compound & space group & case & theory & result & measured \\
\hline
Cl6Cs2SbTl & Fm-3m & - & HSE06 & calculated direct gap Eg^dir 1.84 eV & - \\
Co2Fe2O11Sr4 & Pmm2 & - & r²SCAN & calculated direct gap Eg^dir 0.47 eV & - \\
Co3CrH4O8 & P212121 & - & HSE06 & calculated direct gap Eg^dir 3.50 eV & - \\
magnesium sulfide & F-43m & - & HSE06 & calculated direct gap Eg^dir 4.59 eV & - \\
Ba2SnBr6 & Pnma & - & HSEsol & calculated direct gap Eg^dir 3.87 eV; density 5.02 g/cm³ & - \\
iron(II) oxide & P42/mmc & - & r2SCANh & calculated direct gap Eg^dir 1.06 eV; density 5.02 g/cm³ & FeO (wüstite, Fm-3m): density 5.7 g/cm³ \\
O3SeZr2 & P-3m1 & - & r²SCAN & calculated direct gap Eg^dir 1.68 eV & - \\
As2STe2 & C2 & - & HSE06 & calculated direct gap Eg^dir 0.54 eV & - \\
Na3Al(BO3)2 & P-3m1 & - & HSE06 & calculated direct gap Eg^dir 4.62 eV & - \\
FSSb & Cmc21 & - & r²SCAN & calculated direct gap Eg^dir 1.82 eV & - \\
Na2MnFeO4 & P2/c & - & r²SCAN & calculated direct gap Eg^dir 0.43 eV & - \\
AuSCl & P21/m & - & HSE06+D3 & calculated direct gap Eg^dir 1.02 eV; density 7.11 g/cm³; energy relative to the most stable decomposition products 97 meV atom⁻¹ & - \\
stannite copper zinc germanium selenide & - & - & HSE06 & calculated direct gap Eg^dir 0.81 eV & Cu2ZnGeSe4 (I-4): band gap 1.38 eV (powder, diffuse reflectance) \\
K5Na7O6 & P1 & - & HSE06 & calculated direct gap Eg^dir 3.14 eV & - \\
BBe3O6Sc & R3 & - & r²SCAN & calculated direct gap Eg^dir 5.31 eV & - \\
F8PaSc & P4/mcc & - & r²SCAN & calculated direct gap Eg^dir 4.37 eV & - \\
Se5TeW3 & C2/m & - & HSE06 & calculated direct gap Eg^dir 1.67 eV & - \\
BeC4K2 & I-42d & - & HSE06 & calculated direct gap Eg^dir 4.80 eV & - \\
Cs3NiO5Te & P-1 & - & r²SCAN & calculated direct gap Eg^dir 0.77 eV & - \\
N4Si2Zr & Imma & - & GGA-PBE & calculated direct gap Eg^dir 0.38 eV & - \\
La2Mn2O11Ti2 & Cm & - & HSE06 & calculated direct gap Eg^dir 2.11 eV & - \\
gold(III) chloride & P21/c & - & HSE06 & calculated direct gap Eg^dir 2.52 eV & - \\
Cs2InKP2 & Ibam & - & HSE06 & calculated direct gap Eg^dir 1.75 eV & - \\
magnesium iodide & I-42d & ISPIN = 1 & r²SCAN & calculated direct gap Eg^dir 4.38 eV & - \\